Simulation summary

Mg4CdO5 [Immm], at 4 GPa by DFT (PBEsol) (remark: without LO-TO splitting) → highest phonon wavenumber at q = 0 (without LO–TO splitting) 624 cm⁻¹
Sc2Au2O3Se3 [C2], -0.5% uniaxial strain along [100] by DFT (PBEsol) → mean atomic volume 17.6 A^3/atom
CsSnBr₂I [Amm2], -2% uniaxial strain along [001] by PBE+D3(BJ) → calculated band gap 0.25 eV; vs lab value: unstrained CsSnBr2I (alloy, Pm-3m): band gap 1.65 eV (optical absorption onset)
Ge₂BiSb₃Se₈ [R3m] by rev-vdW-DF2 → mean atomic volume 26.3 A^3/atom
WMoSTe₃ [P3m1], +1% uniaxial strain along [11-20] by HSEsol → calculated lowest direct bandgap 1.176 eV
Sn₄C₃Ge [P3m1], +1.5% biaxial strain in the (11-20) plane, other dimensions held by DFT (PBEsol) → D(E) averaged from about 0.2 eV below to about 0.2 eV above EF 0.267 states/eV per atom, strain energy 5.253 meV per atom, mean biaxial stress (tension positive) 3.290 GPa
ilmenite-type SnMnO₃, at 2.5 GPa by DFT (PBEsol) → net spin moment 0.00 μ_B/atom
Fe₃Co₂Ni [P4/mmm] by AM05 → net spin moment 2.03 μ_B/atom
LaAs₃O₉ [C222₁] by PBE0@PBE → calculated lowest direct bandgap 5.725 eV
TaNbAl₆ [P4/mmm], -0.5% biaxial strain in the (001) plane by DFT (PBEsol) → relative change in the (001) interplanar spacing 0.191 %
SnGeSSe, nanosheet, +2% uniaxial strain along a shortest lattice vector by PW91 → calculated band gap 1.06 eV
TiTaRu₂ [Fm3̄m], at 12 GPa by DFT-LDA → average band velocity magnitude at EF 3.803 10⁵ m/s